{"formula": "tetragonal Hf4CN", "sg": "I4_1md", "xc": "DFT (r2SCAN)", "cell volume per atom [A^3/atom]": 15.8}
{"formula": "double perovskite Ba2MgTeO6", "xc": "DFT (r2SCAN)", "cell volume per atom [A^3/atom]": 13.4}
{"formula": "orthorhombic Sr3Hg3Sn2", "sg": "Cmcm", "xc": "DFT (r2SCAN)", "cell volume per atom [A^3/atom]": 30.2}
{"formula": "orthorhombic CuNiPdO4", "sg": "Imma", "xc": "DFT (r2SCAN)", "cell volume per atom [A^3/atom]": 10.5}
{"formula": "InAl2N3", "sg": "Cmc21", "xc": "HSEsol", "cell volume per atom [A^3/atom]": 11.6}
{"formula": "aragonite-type NdBO3", "experimental value": "volume = 11.73 Å³/atom (diffraction)", "xc": "DFT (r2SCAN)", "cell volume per atom [A^3/atom]": 11.8}
{"formula": "orthorhombic Sr5Bi3O", "sg": "Pnma", "xc": "DFT (r2SCAN)", "cell volume per atom [A^3/atom]": 34.8}
{"formula": "Rb2ZrAs2", "sg": "Ibam", "xc": "DFT (r2SCAN)", "cell volume per atom [A^3/atom]": 37.2}
{"formula": "Zn2Ni3SbO8", "sg": "R-3m", "xc": "DFT (r2SCAN)", "cell volume per atom [A^3/atom]": 10.7}
{"formula": "rhombohedral HgZnSeS", "sg": "R3m", "xc": "r2SCAN+rVV10", "cell volume per atom [A^3/atom]": 23.9}
{"formula": "tetragonal Bi7MnGa16S32", "sg": "I4", "xc": "DFT (r2SCAN)", "cell volume per atom [A^3/atom]": 24.6}
{"formula": "tetragonal YTiNi", "sg": "P4/nmm", "xc": "revTPSS", "cell volume per atom [A^3/atom]": 19.0}